First-principles data

[r²SCAN] magnesium ditantalate (MgTa2O6) [C2/m]: onset of the high-absorption region (α ≥ 10/μm) = 5.253 eV, reflectivity R(λ = 589 nm) = 12.50 %, index of refraction at 589 nm = 2.094, Im(ñ) at 589 nm = 0.000, index of refraction at 193 nm = 2.645, Im(ñ) at 193 nm = 1.486; vs measured: MgTa2O6 (P42/mnm): refractive index 2.18 (along c, direct focusing in a polarizing microscope)
[PET-OMat-S (machine-learned potential)] Ti8Co3Ag [P4/mmm]: bulk modulus = 130 GPa